Computed values

We ran PBEsol on Ag4SnBi (P4/mmm, tetragonal) and found that its volume is 20.1 Å³/atom. When chalcopyrite GaAlAs2 (I-42d) is calculated with PBEsol, the volume is 22.8 Å³/atom. We ran CAM-B3LYP on Li5VO5 (C2/m, monoclinic) and found that its volume is 8.6 Å³/atom. When SnVTe4 (P-6m2, hexagonal) is calculated with r²SCAN+rVV10, the volume is 28.9 Å³/atom. We ran vdW-DF3-opt2 on ordered ZrS0.5Se0.5Te (P3m1, trigonal) (uniaxial [11-20] strain of -0.5%) and found that its volume is 26.7 Å³/atom. When BaPtP2 (P2/m, monoclinic) is calculated with MS2, the volume is 23.1 Å³/atom. We ran r²SCAN+D3(BJ) on BeS (beryllium sulphide) (P-3m1, trigonal) and found that its volume is 15.6 Å³/atom. As measured, Cr (Im-3m) has a volume of 11.99 Å³/atom (diffraction). We ran r²SCAN+rVV10 on Cr (chromium metal) (Im-3m, cubic) and found that its volume is 11.1 Å³/atom. When TaRhFe (P63/mmc, hexagonal) is calculated with MS-PBEl, the volume is 13.7 Å³/atom. When GaBr2I (P-1) (at 2 GPa) is calculated with PET-MAD-S 1.6+D3(BJ) (machine-learned potential), the volume is 30.6 Å³/atom. We ran PET-OMAD-S (machine-learned potential) on SrLaAgS3 (C2/m, monoclinic) and found that its volume is 24.3 Å³/atom. When Ga3GeSe2 (Immm, orthorhombic) is calculated with PET-OMAD-S (machine-learned potential), the volume is 19.6 Å³/atom.